[Boltzmann equation in PET-OMat, on a structure that the potential relaxed and DFT didn't] TbBO3 [R-3c], temperature: 300: average lattice thermal conductivity at 300 K from the Boltzmann transport equation with a machine-learned potential = 4.93 W m⁻¹ K⁻¹, κ_ph at 300 K along the most thermally conductive direction, from the BTE using a machine learning potential (MLP) = 5.24 W m⁻¹ K⁻¹, smallest principal value of the MLIP-based BTE lattice thermal conductivity tensor at 300 K = 4.78 W m⁻¹ K⁻¹, κ_ph anisotropy ratio (max/min, 300 K, MLFF + BTE) = 1.10, mean phonon thermal conductivity κ_ph at 300 K for isotopically pure material (Boltzmann transport, machine-learned force field) = 5.00 W m⁻¹ K⁻¹, mean relative phonon linewidth at 300 K (BTE, machine-learning potential) = 2.52 %
[Boltzmann equation in PET-OMat, on a structure that the potential relaxed and DFT didn't] monoclinic FeMgF4 [P21/m, monoclinic], temperature: 300: average lattice thermal conductivity at 300 K from the Boltzmann transport equation with a machine-learned potential = 6.01 W m⁻¹ K⁻¹, κ_ph at 300 K along the most thermally conductive direction, from the BTE using a machine learning potential (MLP) = 10.14 W m⁻¹ K⁻¹, smallest principal value of the MLIP-based BTE lattice thermal conductivity tensor at 300 K = 3.66 W m⁻¹ K⁻¹, κ_ph anisotropy ratio (max/min, 300 K, MLFF + BTE) = 2.77, mean phonon thermal conductivity κ_ph at 300 K for isotopically pure material (Boltzmann transport, machine-learned force field) = 6.02 W m⁻¹ K⁻¹, mean relative phonon linewidth at 300 K (BTE, machine-learning potential) = 2.66 %
[Boltzmann equation in PET-MAD, on a structure that the potential relaxed and DFT didn't] Ga5O3(BO3)3 [R-3c], temperature: 300: average lattice thermal conductivity at 300 K from the Boltzmann transport equation with a machine-learned potential = 4.93 W m⁻¹ K⁻¹, κ_ph at 300 K along the most thermally conductive direction, from the BTE using a machine learning potential (MLP) = 5.30 W m⁻¹ K⁻¹, smallest principal value of the MLIP-based BTE lattice thermal conductivity tensor at 300 K = 4.19 W m⁻¹ K⁻¹, κ_ph anisotropy ratio (max/min, 300 K, MLFF + BTE) = 1.27, mean phonon thermal conductivity κ_ph at 300 K for isotopically pure material (Boltzmann transport, machine-learned force field) = 4.96 W m⁻¹ K⁻¹, mean relative phonon linewidth at 300 K (BTE, machine-learning potential) = 2.16 %
[Boltzmann equation in PET-MAD, on a structure that the potential relaxed and DFT didn't] hexagonal MgO [P63/mmc, hexagonal], temperature: 300: average lattice thermal conductivity at 300 K from the Boltzmann transport equation with a machine-learned potential = 85.03 W m⁻¹ K⁻¹, κ_ph at 300 K along the most thermally conductive direction, from the BTE using a machine learning potential (MLP) = 133.91 W m⁻¹ K⁻¹, smallest principal value of the MLIP-based BTE lattice thermal conductivity tensor at 300 K = 60.59 W m⁻¹ K⁻¹, κ_ph anisotropy ratio (max/min, 300 K, MLFF + BTE) = 2.21, mean phonon thermal conductivity κ_ph at 300 K for isotopically pure material (Boltzmann transport, machine-learned force field) = 91.80 W m⁻¹ K⁻¹, mean relative phonon linewidth at 300 K (BTE, machine-learning potential) = 0.70 % [experimental value: MgO (Fm-3m): thermal conductivity 36 W/(m K) (filler material)]
[Boltzmann equation in PET-MAD, on a structure that the potential relaxed and DFT didn't] tetragonal CuBO2 [I-42d, tetragonal], temperature: 300, grain: 20: average lattice thermal conductivity at 300 K from the Boltzmann transport equation with a machine-learned potential = 9.19 W m⁻¹ K⁻¹, κ_ph at 300 K along the most thermally conductive direction, from the BTE using a machine learning potential (MLP) = 9.90 W m⁻¹ K⁻¹, smallest principal value of the MLIP-based BTE lattice thermal conductivity tensor at 300 K = 8.83 W m⁻¹ K⁻¹, κ_ph anisotropy ratio (max/min, 300 K, MLFF + BTE) = 1.12, mean phonon thermal conductivity κ_ph at 300 K for isotopically pure material (Boltzmann transport, machine-learned force field) = 9.28 W m⁻¹ K⁻¹, mean relative phonon linewidth at 300 K (BTE, machine-learning potential) = 2.96 %
[Boltzmann equation in PET-MAD, on a structure that the potential relaxed and DFT didn't] YCo3O6 [Cm], temperature: 300: average lattice thermal conductivity at 300 K from the Boltzmann transport equation with a machine-learned potential = 33.78 W m⁻¹ K⁻¹, κ_ph at 300 K along the most thermally conductive direction, from the BTE using a machine learning potential (MLP) = 42.74 W m⁻¹ K⁻¹, smallest principal value of the MLIP-based BTE lattice thermal conductivity tensor at 300 K = 18.41 W m⁻¹ K⁻¹, κ_ph anisotropy ratio (max/min, 300 K, MLFF + BTE) = 2.32, mean phonon thermal conductivity κ_ph at 300 K for isotopically pure material (Boltzmann transport, machine-learned force field) = 33.81 W m⁻¹ K⁻¹, mean relative phonon linewidth at 300 K (BTE, machine-learning potential) = 0.44 %
[Boltzmann equation in PET-MAD, on a structure that the potential relaxed and DFT didn't] orthorhombic TaHfCs2ON3 [Pbca, orthorhombic], temperature: 300: average lattice thermal conductivity at 300 K from the Boltzmann transport equation with a machine-learned potential = 1.05 W m⁻¹ K⁻¹, κ_ph at 300 K along the most thermally conductive direction, from the BTE using a machine learning potential (MLP) = 1.11 W m⁻¹ K⁻¹, smallest principal value of the MLIP-based BTE lattice thermal conductivity tensor at 300 K = 0.96 W m⁻¹ K⁻¹, κ_ph anisotropy ratio (max/min, 300 K, MLFF + BTE) = 1.15, mean phonon thermal conductivity κ_ph at 300 K for isotopically pure material (Boltzmann transport, machine-learned force field) = 1.05 W m⁻¹ K⁻¹, mean relative phonon linewidth at 300 K (BTE, machine-learning potential) = 7.04 %
[Boltzmann equation in PET-MAD, on a structure that the potential relaxed and DFT didn't] orthorhombic K2B2S5 [Pbcn, orthorhombic], temperature: 300: average lattice thermal conductivity at 300 K from the Boltzmann transport equation with a machine-learned potential = 0.45 W m⁻¹ K⁻¹, κ_ph at 300 K along the most thermally conductive direction, from the BTE using a machine learning potential (MLP) = 0.57 W m⁻¹ K⁻¹, smallest principal value of the MLIP-based BTE lattice thermal conductivity tensor at 300 K = 0.38 W m⁻¹ K⁻¹, κ_ph anisotropy ratio (max/min, 300 K, MLFF + BTE) = 1.49, mean phonon thermal conductivity κ_ph at 300 K for isotopically pure material (Boltzmann transport, machine-learned force field) = 0.45 W m⁻¹ K⁻¹, mean relative phonon linewidth at 300 K (BTE, machine-learning potential) = 7.33 %
[Boltzmann equation in PET-MAD, on a structure that the potential relaxed and DFT didn't] cubic GeSi2N4 [Fd-3m, cubic], temperature: 300: average lattice thermal conductivity at 300 K from the Boltzmann transport equation with a machine-learned potential = 78.61 W m⁻¹ K⁻¹, κ_ph at 300 K along the most thermally conductive direction, from the BTE using a machine learning potential (MLP) = 78.61 W m⁻¹ K⁻¹, smallest principal value of the MLIP-based BTE lattice thermal conductivity tensor at 300 K = 78.61 W m⁻¹ K⁻¹, κ_ph anisotropy ratio (max/min, 300 K, MLFF + BTE) = 1.00, mean phonon thermal conductivity κ_ph at 300 K for isotopically pure material (Boltzmann transport, machine-learned force field) = 85.67 W m⁻¹ K⁻¹, mean relative phonon linewidth at 300 K (BTE, machine-learning potential) = 0.40 %
[Boltzmann equation in PET-OMat, on a structure that the potential relaxed and DFT didn't] BaCr2VO6 [Cmcm], temperature: 300 (remark: without scattering by spins): average lattice thermal conductivity at 300 K from the Boltzmann transport equation with a machine-learned potential = 7.74 W m⁻¹ K⁻¹, κ_ph at 300 K along the most thermally conductive direction, from the BTE using a machine learning potential (MLP) = 10.44 W m⁻¹ K⁻¹, smallest principal value of the MLIP-based BTE lattice thermal conductivity tensor at 300 K = 3.96 W m⁻¹ K⁻¹, κ_ph anisotropy ratio (max/min, 300 K, MLFF + BTE) = 2.63, mean phonon thermal conductivity κ_ph at 300 K for isotopically pure material (Boltzmann transport, machine-learned force field) = 7.79 W m⁻¹ K⁻¹, a-axis lattice thermal conductivity at 300 K (BTE, machine-learned potential) = 10.44 W m⁻¹ K⁻¹
[Boltzmann equation in PET-MAD, on a structure that the potential relaxed and DFT didn't] rhombohedral ThSrAs2 [R-3m, rhombohedral], temperature: 300, grain: 50: average lattice thermal conductivity at 300 K from the Boltzmann transport equation with a machine-learned potential = 4.76 W m⁻¹ K⁻¹, κ_ph at 300 K along the most thermally conductive direction, from the BTE using a machine learning potential (MLP) = 5.60 W m⁻¹ K⁻¹, smallest principal value of the MLIP-based BTE lattice thermal conductivity tensor at 300 K = 3.07 W m⁻¹ K⁻¹, κ_ph anisotropy ratio (max/min, 300 K, MLFF + BTE) = 1.82, mean phonon thermal conductivity κ_ph at 300 K for isotopically pure material (Boltzmann transport, machine-learned force field) = 4.78 W m⁻¹ K⁻¹, mean relative phonon linewidth at 300 K (BTE, machine-learning potential) = 0.73 %
[Boltzmann equation in PET-MAD, on a structure that the potential relaxed and DFT didn't] orthorhombic SnMg3As2SeS [Pmm2, orthorhombic], temperature: 300: average lattice thermal conductivity at 300 K from the Boltzmann transport equation with a machine-learned potential = 13.99 W m⁻¹ K⁻¹, κ_ph at 300 K along the most thermally conductive direction, from the BTE using a machine learning potential (MLP) = 17.80 W m⁻¹ K⁻¹, smallest principal value of the MLIP-based BTE lattice thermal conductivity tensor at 300 K = 7.77 W m⁻¹ K⁻¹, κ_ph anisotropy ratio (max/min, 300 K, MLFF + BTE) = 2.29, mean phonon thermal conductivity κ_ph at 300 K for isotopically pure material (Boltzmann transport, machine-learned force field) = 14.73 W m⁻¹ K⁻¹, mean relative phonon linewidth at 300 K (BTE, machine-learning potential) = 0.61 %
[Boltzmann equation in PET-MAD, on a structure that the potential relaxed and DFT didn't] hexagonal RhAlO3 [P63/mmc, hexagonal], temperature: 300: average lattice thermal conductivity at 300 K from the Boltzmann transport equation with a machine-learned potential = 76.77 W m⁻¹ K⁻¹, κ_ph at 300 K along the most thermally conductive direction, from the BTE using a machine learning potential (MLP) = 99.76 W m⁻¹ K⁻¹, smallest principal value of the MLIP-based BTE lattice thermal conductivity tensor at 300 K = 30.80 W m⁻¹ K⁻¹, κ_ph anisotropy ratio (max/min, 300 K, MLFF + BTE) = 3.24, mean phonon thermal conductivity κ_ph at 300 K for isotopically pure material (Boltzmann transport, machine-learned force field) = 76.94 W m⁻¹ K⁻¹, mean relative phonon linewidth at 300 K (BTE, machine-learning potential) = 0.42 %
[Boltzmann equation in PET-OMat, on a structure that the potential relaxed and DFT didn't] GdBiTi2O7 [P21], temperature: 300 (remark: without scattering by spins): average lattice thermal conductivity at 300 K from the Boltzmann transport equation with a machine-learned potential = 1.13 W m⁻¹ K⁻¹, κ_ph at 300 K along the most thermally conductive direction, from the BTE using a machine learning potential (MLP) = 1.42 W m⁻¹ K⁻¹, smallest principal value of the MLIP-based BTE lattice thermal conductivity tensor at 300 K = 0.91 W m⁻¹ K⁻¹, κ_ph anisotropy ratio (max/min, 300 K, MLFF + BTE) = 1.56, mean phonon thermal conductivity κ_ph at 300 K for isotopically pure material (Boltzmann transport, machine-learned force field) = 1.13 W m⁻¹ K⁻¹, a-axis lattice thermal conductivity at 300 K (BTE, machine-learned potential) = 1.42 W m⁻¹ K⁻¹
[Boltzmann equation in PET-OMat, on a structure that the potential relaxed and DFT didn't] monoclinic VO2 [P21/c, monoclinic], temperature: 300 (remark: without scattering by spins): average lattice thermal conductivity at 300 K from the Boltzmann transport equation with a machine-learned potential = 14.11 W m⁻¹ K⁻¹, κ_ph at 300 K along the most thermally conductive direction, from the BTE using a machine learning potential (MLP) = 16.42 W m⁻¹ K⁻¹, smallest principal value of the MLIP-based BTE lattice thermal conductivity tensor at 300 K = 12.95 W m⁻¹ K⁻¹, κ_ph anisotropy ratio (max/min, 300 K, MLFF + BTE) = 1.27, mean phonon thermal conductivity κ_ph at 300 K for isotopically pure material (Boltzmann transport, machine-learned force field) = 14.14 W m⁻¹ K⁻¹, a-axis lattice thermal conductivity at 300 K (BTE, machine-learned potential) = 12.95 W m⁻¹ K⁻¹ [experimental value: thermal conductivity 3.5 W/(m K) (polycrystal, 99% dense, 295 K, laser flash)]
[Boltzmann equation in PET-MAD, on a structure that the potential relaxed and DFT didn't] Cs5GeAs3 [Pnma], temperature: 300: average lattice thermal conductivity at 300 K from the Boltzmann transport equation with a machine-learned potential = 0.27 W m⁻¹ K⁻¹, κ_ph at 300 K along the most thermally conductive direction, from the BTE using a machine learning potential (MLP) = 0.35 W m⁻¹ K⁻¹, smallest principal value of the MLIP-based BTE lattice thermal conductivity tensor at 300 K = 0.23 W m⁻¹ K⁻¹, κ_ph anisotropy ratio (max/min, 300 K, MLFF + BTE) = 1.55, mean phonon thermal conductivity κ_ph at 300 K for isotopically pure material (Boltzmann transport, machine-learned force field) = 0.27 W m⁻¹ K⁻¹, mean relative phonon linewidth at 300 K (BTE, machine-learning potential) = 4.77 %
[Boltzmann equation in PET-MAD, on a structure that the potential relaxed and DFT didn't] rhombohedral GaZnSbTe [R3m, rhombohedral], temperature: 300: average lattice thermal conductivity at 300 K from the Boltzmann transport equation with a machine-learned potential = 18.33 W m⁻¹ K⁻¹, κ_ph at 300 K along the most thermally conductive direction, from the BTE using a machine learning potential (MLP) = 18.42 W m⁻¹ K⁻¹, smallest principal value of the MLIP-based BTE lattice thermal conductivity tensor at 300 K = 18.15 W m⁻¹ K⁻¹, κ_ph anisotropy ratio (max/min, 300 K, MLFF + BTE) = 1.01, mean phonon thermal conductivity κ_ph at 300 K for isotopically pure material (Boltzmann transport, machine-learned force field) = 18.87 W m⁻¹ K⁻¹, mean relative phonon linewidth at 300 K (BTE, machine-learning potential) = 0.70 %
[Boltzmann equation in PET-MAD, on a structure that the potential relaxed and DFT didn't] cubic Bi4Si3O12 [I-43d, cubic], temperature: 300: average lattice thermal conductivity at 300 K from the Boltzmann transport equation with a machine-learned potential = 2.35 W m⁻¹ K⁻¹, κ_ph at 300 K along the most thermally conductive direction, from the BTE using a machine learning potential (MLP) = 2.35 W m⁻¹ K⁻¹, smallest principal value of the MLIP-based BTE lattice thermal conductivity tensor at 300 K = 2.35 W m⁻¹ K⁻¹, κ_ph anisotropy ratio (max/min, 300 K, MLFF + BTE) = 1.00, mean phonon thermal conductivity κ_ph at 300 K for isotopically pure material (Boltzmann transport, machine-learned force field) = 2.36 W m⁻¹ K⁻¹, mean relative phonon linewidth at 300 K (BTE, machine-learning potential) = 2.52 % [experimental value: thermal conductivity 3.29 W/(m K) (single crystal, 298 K, thermal diffusivity and specific heat)]
[Boltzmann equation in PET-MAD, on a structure that the potential relaxed and DFT didn't] cubic Cs2Ge2Te5 [P213, cubic], temperature: 300: average lattice thermal conductivity at 300 K from the Boltzmann transport equation with a machine-learned potential = 0.16 W m⁻¹ K⁻¹, κ_ph at 300 K along the most thermally conductive direction, from the BTE using a machine learning potential (MLP) = 0.16 W m⁻¹ K⁻¹, smallest principal value of the MLIP-based BTE lattice thermal conductivity tensor at 300 K = 0.16 W m⁻¹ K⁻¹, κ_ph anisotropy ratio (max/min, 300 K, MLFF + BTE) = 1.00, mean phonon thermal conductivity κ_ph at 300 K for isotopically pure material (Boltzmann transport, machine-learned force field) = 0.16 W m⁻¹ K⁻¹, mean relative phonon linewidth at 300 K (BTE, machine-learning potential) = 7.82 %
[Boltzmann equation in PET-MAD, on a structure that the potential relaxed and DFT didn't] TeO3 [R-3c], temperature: 300: average lattice thermal conductivity at 300 K from the Boltzmann transport equation with a machine-learned potential = 59.70 W m⁻¹ K⁻¹, κ_ph at 300 K along the most thermally conductive direction, from the BTE using a machine learning potential (MLP) = 77.71 W m⁻¹ K⁻¹, smallest principal value of the MLIP-based BTE lattice thermal conductivity tensor at 300 K = 50.69 W m⁻¹ K⁻¹, κ_ph anisotropy ratio (max/min, 300 K, MLFF + BTE) = 1.53, mean phonon thermal conductivity κ_ph at 300 K for isotopically pure material (Boltzmann transport, machine-learned force field) = 62.11 W m⁻¹ K⁻¹, mean relative phonon linewidth at 300 K (BTE, machine-learning potential) = 0.70 %
[Boltzmann equation in PET-MAD, on a structure that the potential relaxed and DFT didn't] trigonal Rh3BiS6 [P-31c, trigonal], temperature: 300: average lattice thermal conductivity at 300 K from the Boltzmann transport equation with a machine-learned potential = 5.38 W m⁻¹ K⁻¹, κ_ph at 300 K along the most thermally conductive direction, from the BTE using a machine learning potential (MLP) = 7.21 W m⁻¹ K⁻¹, smallest principal value of the MLIP-based BTE lattice thermal conductivity tensor at 300 K = 1.72 W m⁻¹ K⁻¹, κ_ph anisotropy ratio (max/min, 300 K, MLFF + BTE) = 4.19, mean phonon thermal conductivity κ_ph at 300 K for isotopically pure material (Boltzmann transport, machine-learned force field) = 5.39 W m⁻¹ K⁻¹, mean relative phonon linewidth at 300 K (BTE, machine-learning potential) = 1.26 %
[Boltzmann equation in PET-MAD, on a structure that the potential relaxed and DFT didn't] MgZn4O5 [P3m1], temperature: 300: average lattice thermal conductivity at 300 K from the Boltzmann transport equation with a machine-learned potential = 26.91 W m⁻¹ K⁻¹, κ_ph at 300 K along the most thermally conductive direction, from the BTE using a machine learning potential (MLP) = 30.89 W m⁻¹ K⁻¹, smallest principal value of the MLIP-based BTE lattice thermal conductivity tensor at 300 K = 18.96 W m⁻¹ K⁻¹, κ_ph anisotropy ratio (max/min, 300 K, MLFF + BTE) = 1.63, mean phonon thermal conductivity κ_ph at 300 K for isotopically pure material (Boltzmann transport, machine-learned force field) = 30.33 W m⁻¹ K⁻¹, mean relative phonon linewidth at 300 K (BTE, machine-learning potential) = 0.64 %
[Boltzmann equation in PET-MAD, on a structure that the potential relaxed and DFT didn't] ZrSnO4 [Cmmm], temperature: 300: average lattice thermal conductivity at 300 K from the Boltzmann transport equation with a machine-learned potential = 28.96 W m⁻¹ K⁻¹, κ_ph at 300 K along the most thermally conductive direction, from the BTE using a machine learning potential (MLP) = 38.08 W m⁻¹ K⁻¹, smallest principal value of the MLIP-based BTE lattice thermal conductivity tensor at 300 K = 23.31 W m⁻¹ K⁻¹, κ_ph anisotropy ratio (max/min, 300 K, MLFF + BTE) = 1.63, mean phonon thermal conductivity κ_ph at 300 K for isotopically pure material (Boltzmann transport, machine-learned force field) = 29.81 W m⁻¹ K⁻¹, mean relative phonon linewidth at 300 K (BTE, machine-learning potential) = 1.25 %
[Boltzmann equation in PET-MAD, on a structure that the potential relaxed and DFT didn't] rhombohedral InCdPS [R3m, rhombohedral], temperature: 300: average lattice thermal conductivity at 300 K from the Boltzmann transport equation with a machine-learned potential = 16.97 W m⁻¹ K⁻¹, κ_ph at 300 K along the most thermally conductive direction, from the BTE using a machine learning potential (MLP) = 17.26 W m⁻¹ K⁻¹, smallest principal value of the MLIP-based BTE lattice thermal conductivity tensor at 300 K = 16.39 W m⁻¹ K⁻¹, κ_ph anisotropy ratio (max/min, 300 K, MLFF + BTE) = 1.05, mean phonon thermal conductivity κ_ph at 300 K for isotopically pure material (Boltzmann transport, machine-learned force field) = 17.49 W m⁻¹ K⁻¹, mean relative phonon linewidth at 300 K (BTE, machine-learning potential) = 0.74 %
[Boltzmann equation in PET-MAD, on a structure that the potential relaxed and DFT didn't] tetragonal Be4ZnTe5 [I-4m2, tetragonal], temperature: 300: average lattice thermal conductivity at 300 K from the Boltzmann transport equation with a machine-learned potential = 27.15 W m⁻¹ K⁻¹, κ_ph at 300 K along the most thermally conductive direction, from the BTE using a machine learning potential (MLP) = 31.93 W m⁻¹ K⁻¹, smallest principal value of the MLIP-based BTE lattice thermal conductivity tensor at 300 K = 17.59 W m⁻¹ K⁻¹, κ_ph anisotropy ratio (max/min, 300 K, MLFF + BTE) = 1.82, mean phonon thermal conductivity κ_ph at 300 K for isotopically pure material (Boltzmann transport, machine-learned force field) = 32.35 W m⁻¹ K⁻¹, mean relative phonon linewidth at 300 K (BTE, machine-learning potential) = 0.50 %
[Boltzmann equation in PET-MAD, on a structure that the potential relaxed and DFT didn't] rhombohedral Y2Lu2Ba3O9 [R3, rhombohedral], temperature: 300: average lattice thermal conductivity at 300 K from the Boltzmann transport equation with a machine-learned potential = 1.54 W m⁻¹ K⁻¹, mean phonon thermal conductivity κ_ph at 300 K for isotopically pure material (Boltzmann transport, machine-learned force field) = 1.54 W m⁻¹ K⁻¹, mean relative phonon linewidth at 300 K (BTE, machine-learning potential) = 5.02 %, relative coherence contribution to the lattice thermal conductivity at 300 K (BTE, machine-learned potential) = 32.39 %, 4-phonon scattering normalised by total scattering for heat-transporting modes at 300 K (phonon Boltzmann equation, MLFF) = 9.4 %, phonon mean free path at 50% cumulative lattice thermal conductivity at 300 K (BTE, machine-learning potential) = 8.7 nm
[Boltzmann equation in PET-MAD, on a structure that the potential relaxed and DFT didn't] KBi3Al2Ge2Te4O24 [P-3], temperature: 300: average lattice thermal conductivity at 300 K from the Boltzmann transport equation with a machine-learned potential = 3.10 W m⁻¹ K⁻¹, κ_ph at 300 K along the most thermally conductive direction, from the BTE using a machine learning potential (MLP) = 4.26 W m⁻¹ K⁻¹, smallest principal value of the MLIP-based BTE lattice thermal conductivity tensor at 300 K = 0.78 W m⁻¹ K⁻¹, κ_ph anisotropy ratio (max/min, 300 K, MLFF + BTE) = 5.47, mean phonon thermal conductivity κ_ph at 300 K for isotopically pure material (Boltzmann transport, machine-learned force field) = 3.15 W m⁻¹ K⁻¹, mean relative phonon linewidth at 300 K (BTE, machine-learning potential) = 1.38 %
[Boltzmann equation in PET-MAD, on a structure that the potential relaxed and DFT didn't] tetragonal WNiCu2Se4 [P-42m, tetragonal], temperature: 300: average lattice thermal conductivity at 300 K from the Boltzmann transport equation with a machine-learned potential = 5.98 W m⁻¹ K⁻¹, κ_ph at 300 K along the most thermally conductive direction, from the BTE using a machine learning potential (MLP) = 6.06 W m⁻¹ K⁻¹, smallest principal value of the MLIP-based BTE lattice thermal conductivity tensor at 300 K = 5.84 W m⁻¹ K⁻¹, κ_ph anisotropy ratio (max/min, 300 K, MLFF + BTE) = 1.04, mean phonon thermal conductivity κ_ph at 300 K for isotopically pure material (Boltzmann transport, machine-learned force field) = 6.05 W m⁻¹ K⁻¹, mean relative phonon linewidth at 300 K (BTE, machine-learning potential) = 1.79 %
[Boltzmann equation in PET-MAD, on a structure that the potential relaxed and DFT didn't] cubic Pt3Zn2O8 [P4332, cubic], temperature: 300: average lattice thermal conductivity at 300 K from the Boltzmann transport equation with a machine-learned potential = 14.47 W m⁻¹ K⁻¹, κ_ph at 300 K along the most thermally conductive direction, from the BTE using a machine learning potential (MLP) = 14.47 W m⁻¹ K⁻¹, smallest principal value of the MLIP-based BTE lattice thermal conductivity tensor at 300 K = 14.47 W m⁻¹ K⁻¹, κ_ph anisotropy ratio (max/min, 300 K, MLFF + BTE) = 1.00, mean phonon thermal conductivity κ_ph at 300 K for isotopically pure material (Boltzmann transport, machine-learned force field) = 14.61 W m⁻¹ K⁻¹, mean relative phonon linewidth at 300 K (BTE, machine-learning potential) = 0.74 %
[Boltzmann equation in PET-MAD, on a structure that the potential relaxed and DFT didn't] rhombohedral SiB4CP4 [R3m, rhombohedral], temperature: 300: average lattice thermal conductivity at 300 K from the Boltzmann transport equation with a machine-learned potential = 349.24 W m⁻¹ K⁻¹, κ_ph at 300 K along the most thermally conductive direction, from the BTE using a machine learning potential (MLP) = 371.32 W m⁻¹ K⁻¹, smallest principal value of the MLIP-based BTE lattice thermal conductivity tensor at 300 K = 305.08 W m⁻¹ K⁻¹, κ_ph anisotropy ratio (max/min, 300 K, MLFF + BTE) = 1.22, mean phonon thermal conductivity κ_ph at 300 K for isotopically pure material (Boltzmann transport, machine-learned force field) = 377.04 W m⁻¹ K⁻¹, mean relative phonon linewidth at 300 K (BTE, machine-learning potential) = 0.18 %
[Boltzmann equation in PET-MAD, on a structure that the potential relaxed and DFT didn't] orthorhombic VCu2LiS4 [P222, orthorhombic], temperature: 300: average lattice thermal conductivity at 300 K from the Boltzmann transport equation with a machine-learned potential = 5.10 W m⁻¹ K⁻¹, κ_ph at 300 K along the most thermally conductive direction, from the BTE using a machine learning potential (MLP) = 7.83 W m⁻¹ K⁻¹, smallest principal value of the MLIP-based BTE lattice thermal conductivity tensor at 300 K = 1.53 W m⁻¹ K⁻¹, κ_ph anisotropy ratio (max/min, 300 K, MLFF + BTE) = 5.13, mean phonon thermal conductivity κ_ph at 300 K for isotopically pure material (Boltzmann transport, machine-learned force field) = 5.13 W m⁻¹ K⁻¹, mean relative phonon linewidth at 300 K (BTE, machine-learning potential) = 2.83 %
[Boltzmann equation in PET-MAD, on a structure that the potential relaxed and DFT didn't] rhombohedral PtCo6TiHf6CaSb7As [R3m, rhombohedral], temperature: 300: average lattice thermal conductivity at 300 K from the Boltzmann transport equation with a machine-learned potential = 4.97 W m⁻¹ K⁻¹, κ_ph at 300 K along the most thermally conductive direction, from the BTE using a machine learning potential (MLP) = 6.42 W m⁻¹ K⁻¹, smallest principal value of the MLIP-based BTE lattice thermal conductivity tensor at 300 K = 2.06 W m⁻¹ K⁻¹, κ_ph anisotropy ratio (max/min, 300 K, MLFF + BTE) = 3.12, mean phonon thermal conductivity κ_ph at 300 K for isotopically pure material (Boltzmann transport, machine-learned force field) = 5.00 W m⁻¹ K⁻¹, mean relative phonon linewidth at 300 K (BTE, machine-learning potential) = 0.63 %